Calculated properties

r2SCAN meta-GGA gives chalcopyrite GaCuTe2 (110) [I-42d] (4.2-Å-thick slab) a surface energy per unit area of 0.32 J/m^2.
BLYP predicts that Sb_Hg in Cr2HgS4 [I4_1/amd] (site fraction 1/4) (remark: doubtful) has a DOS near EF (about ±0.4 eV) of 0.179 states/eV per atom and a spin polarisation in the vicinity of the Fermi level of -29.63 %.
HSE06@PBE predicts that TaLaBa2O6 (010) [C2/m] (6.1-Å-thick slab) has a theoretical minimum vertical band gap of 3.766 eV.
DFT (PBE) gives neutral Nb_Al (site 1 of 5) in Al10WNb [P312] (36 atoms per supercell) an average outward breathing displacement of the defect's nearest neighbours of 0.025 Å and a displacement d_max of the most displaced host atom of 0.047 Å.
DFT (PBEsol) predicts that Sb_Mg in ZnMgSiO4 [Imma] (site fraction 1/4) has a net spin magnetic moment per cell of 0.999 μB and a largest local magnetic moment (spin contribution) of 0.254 μB.
DFT-LDA predicts that the (110) surface plane of chernovite-(Y) (YAsO4) (10.0-Å-thick slab) has an ionisation energy of 7.88 eV.
DFT (PBE) gives TaYO4 (100) [P2_1] (10.2-Å-thick slab) an electron affinity of 3.91 eV.
DFT (PBE) gives SnSi2Ge3 [Cmc2_1] a longitudinal sound speed in the polycrystalline material of 5.249 km/s, a vt (polycrystal) of 3.174 km/s and a Debye temperature from elastic constants of 361.1 K.
PET-OMat-S (machine-learned potential) predicts that AlGaIn3P5 [R3m] has a VRH shear modulus G of 36.00 GPa, a Hill Young's modulus EH of 91.21 GPa, a C11 of 117.5 GPa, a C12 of 40.51 GPa, a C13 of 34.03 GPa and a C33 of 134.6 GPa.
DFT (PBEsol) predicts that the (010) surface plane of scotlandite (PbSO3) (10.6-Å-thick slab) has an electron affinity of 3.07 eV.
HSE06 hybrid DFT predicts that the (001) surface of SnS2 [Fd-3m] (10.3 Å film) has an ionisation energy of 6.57 eV. Experimentally, SnS2 (2H polytype, hexagonal layered, P-3m1) has an ionisation energy of 6.44 eV (single crystal, (001) face, 300 K, XPS valence band and secondary electron cut-off).
vdW-DF2 gives a neutral Al-on-As antisite (next to 3 Al and 1 Ga) in Ga2AlPAs2 [P3m1] (24-atom cell) a theoretical HOMO-LUMO energy gap ΔEHL of 0.000 eV.
DFT (PBE) predicts that MnP-type IrSi (100) (11.1-Å-thick slab) (remark: doubtful: it includes the strain energy of another functional's geometry) has a surface energy per unit area of 2.51 J/m^2.
HSE06@PBE gives the (11-20) surface of CdZnTe2 [R3m] (4.5 Å film) a theoretical bandgap energy of 2.81 eV.
DFT (PBEsol) predicts that RuFeBi2O6 [R3] (remark: doubtful: it includes the strain energy of another functional's geometry) has an energy relative to the composition-weighted average of BiRuO3 and BiFeO3 in their R3c forms of -3.876 meV per atom.
DFT (PBE) gives GaScO3 [R3c] a cell volume per atom of 11.0 Å3/atom.
MACE-MPA-0 (machine-learned potential) predicts that a neutral K vacancy in KPd2O3 [R-3m] (24-atom cell, from the pure elements) has an E_form of 2.55 eV.
DFT (PBEsol) gives the (100) surface of orthorhombic MgGeN2 [Pna21] (11.0 Å film) an average nearest-neighbor distance of 1.867 Å, a film thickness measured between the outermost atomic centers of 9.366 Å and a minimum distance between any two atoms of 1.757 Å.
PBEsol+D3(BJ) gives Cu3Ti-type SnCu3 (100) (8.5-Å-thick slab) a DOS near EF (about ±0.2 eV) of 0.314 states/eV per atom.
DFT (PBEsol) gives orthorhombic TaLaO4 (010) (22.0-Å-thick slab) an electron affinity of 3.04 eV.
r2SCAN+rVV10 gives SnGe3 (11-20) [R3m] (8.3 Å slab, dangling bonds saturated with H) an electron affinity of 3.55 eV.
DFT (PBE) gives Li_Mg (site 2 of 2) in Zn3CdMg2S6 [P3m1] (site fraction 1/6) a lattice constant a of 3.938 Å, a unit-cell edge length c of 19.55 Å, an average bond length at the dopant site (4 nearest neighbors) of 2.401 Å and a relative change in mean atomic volume of -1.036 %.
GLLB-SC predicts that a 2D slab of β-GaSe [P6_3/mmc] (3 monolayers) has a hole effective mass (harmonic mean over directions) of 2.921 m_e.
PW91 predicts that Cu (111) [Fm-3m] (4.2-Å-thick slab) (remark: doubtful: it includes the strain energy of another functional's geometry) has a surface energy per unit area of 1.24 J/m^2. Measurements on Cu (Fm-3m) find a mean surface energy of 1.72 J/m² (at melting point).
PW91 predicts that In3AlAs4 [P-43m] has a formation energy of -0.31 eV per atom.
r2SCAN meta-GGA gives In_V (next to 3 Se and 3 Te) in V2S2SeTe [P3m1] (25% In doping) a DOS near EF (about ±0.4 eV) of 0.435 states/eV per atom, a spin polarisation in the vicinity of the Fermi level of -15.81 %, a net spin magnetic moment per cell of 2.685 μB and a largest local magnetic moment (spin contribution) of 0.933 μB.
DFT (PBE) predicts that Sn2CdHgBa4 [R-3m] has a lowest optical-branch frequency at the BZ center (negative for an imaginary mode) of 31.33 cm⁻¹.
DFT (PBEsol) gives the (10-10) surface of CuZn [R-3m] (4.5 Å film) an E_vac − EF of 4.49 eV.
DFT (PBEsol) gives Zn2SSe (11-20) [R3m] (5.8-Å-thick slab) an ionisation energy of 5.82 eV.
DFT-LDA predicts that CoFe2 (100) [Fmmm] (7.0-Å-thick slab) has a DOS near EF (about ±0.2 eV) of 1.111 states/eV per atom, a spin polarisation in the vicinity of the Fermi level of -58.45 % and a largest local magnetic moment (spin contribution) of 2.993 μB.
r2SCAN meta-GGA predicts that neutral Nb_Ru in AlRu2Nb [Fm-3m] (32-atom supercell, referenced to the pure elements) has an E_form of 2.61 eV.
DFT (PBE) gives Te [Pm-3m] a lattice constant a of 3.192 Å, a mass density of 6.517 g/cm3, an average nearest-neighbor distance of 3.192 Å and a minimum distance between any two atoms of 3.192 Å. Experimentally, Te (hexagonal chains, P3121) has a density of 6.25 g/cm³ (298 K).